## tetragonal AuNiSn<sub>4</sub> (P4/mmm)
AM05 results
cell volume per atom: 22 Å^3/atom

## tetragonal AgCuSc<sub>2</sub>Se<sub>4</sub> (I-4), P = 4 GPa
HSE06 results
cell volume per atom: 25 Å^3/atom

## trigonal InPdSb (P3m1)
SevenNet-l3i5 (machine-learned potential) results
remark: doubtful: it relaxed to a cell whose proportions differ from the given one's by over 8%
cell volume per atom: 24 Å^3/atom

## ottemannite S<sub>3</sub>Sn<sub>2</sub>, biaxial ε<sub>∥</sub> = -1.5%, (001) plane
r2SCAN+rVV10 results
cell volume per atom: 23 Å^3/atom
measured: unstrained S3Sn2 (Pnma): volume = 23.28 Å³/atom (diffraction)

## tetragonal AgInNi<sub>2</sub> (P4/mmm)
OFR2 results
cell volume per atom: 14 Å^3/atom

## tetragonal GeO<sub>4</sub>Zr (I4<sub>1</sub>/amd)
r2SCAN results
cell volume per atom: 12 Å^3/atom
measured: GeO4Zr (I41/a): volume = 10.41 Å³/atom (diffraction)

## orthorhombic Ba<sub>2</sub>Ge<sub>4</sub>Pt<sub>2</sub>SbSn (Amm2)
PET-OMAD-S (machine-learned potential) results
cell volume per atom: 23 Å^3/atom

## NdInOSe2 (P4/nmm), at 1.5 GPa
HSE06 results
cell volume per atom: 22 Å^3/atom

## orthorhombic MgSe<sub>2</sub>Zn (Pmn2<sub>1</sub>)
SCAN+rVV10 results
cell volume per atom: 22 Å^3/atom

## NaLuTe2 (P-3m1)
BEEF-vdW results
cell volume per atom: 32 Å^3/atom

## Zr4Ta (P-1)
PET-OMat-S (machine-learned potential) results
cell volume per atom: 22 Å^3/atom

## Pb2SnSTe2 (Imm2)
AM05 results
cell volume per atom: 30 Å^3/atom

## rhombohedral AsGeNa (R3m)
N12 results
cell volume per atom: 23 Å^3/atom

## CeMnGe (P4/nmm)
PBEsol results
cell volume per atom: 19 Å^3/atom

## rhombohedral AsCsLi<sub>2</sub> (R-3m)
MACE-MPA-0 (machine-learned potential) results
cell volume per atom: 28 Å^3/atom

## tetragonal AlEr<sub>2</sub>La (P4/mmm)
r2SCAN results
cell volume per atom: 29 Å^3/atom

## Ge3Si2C (P3m1), +1% biaxial strain in the (10-10) plane
PBEsol results
cell volume per atom: 18 Å^3/atom

## rutile SnO2 (P42/mnm), at 15 GPa
PBEsol results
cell volume per atom: 11 Å^3/atom
measured: SnO2 (P42/mnm) at ambient pressure: volume = 11.92 Å³/atom (diffraction)

## cubic BCsH<sub>4</sub> (F-43m)
r2SCAN+D3(BJ) results
cell volume per atom: 16 Å^3/atom

## monoclinic Li<sub>2</sub>MgSSe<sub>3</sub>Sn (Cm)
HSE06 results
cell volume per atom: 25 Å^3/atom

## orthorhombic AlGa<sub>2</sub>Sb<sub>3</sub> (C222)
r2SCAN results
cell volume per atom: 29 Å^3/atom

## tetragonal Hf<sub>5</sub>Ta<sub>2</sub> (I4/mmm)
r2SCAN results
cell volume per atom: 21 Å^3/atom

## MgMnSn (P4/nmm)
HSE06 results
cell volume per atom: 22 Å^3/atom

## tetragonal CdTe<sub>5</sub>Zn<sub>4</sub> (I-4m2)
PET-MAD-S 1.6 (machine-learned potential) results
cell volume per atom: 30 Å^3/atom

## L12 Fe<sub>3</sub>Pt, biaxial ε<sub>∥</sub> = +1.2%, (110) plane
MEAM (force field) results
cell volume per atom: 13 Å^3/atom
measured: unstrained Fe3Pt (Pm-3m): volume = 12.97 Å³/atom (diffraction)

## K2RbErI6 (R3)
r2SCAN results
cell volume per atom: 49 Å^3/atom

## orthorhombic CN<sub>3</sub>V<sub>2</sub>Zr<sub>2</sub> (Cmmm)
HSE06 results
cell volume per atom: 11 Å^3/atom

## trigonal B<sub>2</sub>Ba<sub>4</sub>BrClO<sub>6</sub> (P3m1)
r2SCAN+D3(BJ)-ATM results
cell volume per atom: 20 Å^3/atom

## Cd4SnSe5 (I4/mmm)
r2SCAN+SOC results
cell volume per atom: 24 Å^3/atom

## orthorhombic Fe<sub>3</sub>Pd<sub>2</sub>Pt (Cmmm)
r2SCAN results
cell volume per atom: 14 Å^3/atom

## monoclinic Ba<sub>2</sub>O<sub>9</sub>V<sub>3</sub> (P2<sub>1</sub>), +0.75% uniaxial strain parallel to [001]
r2SCAN+D3(BJ)-ATM results
cell volume per atom: 15 Å^3/atom
measured: unstrained Ba2O9V3 (P21): volume = 14.70 Å³/atom (diffraction)

## tetragonal FeH<sub>2</sub>Ti<sub>2</sub> (I4/mmm)
HSE06 results
cell volume per atom: 9 Å^3/atom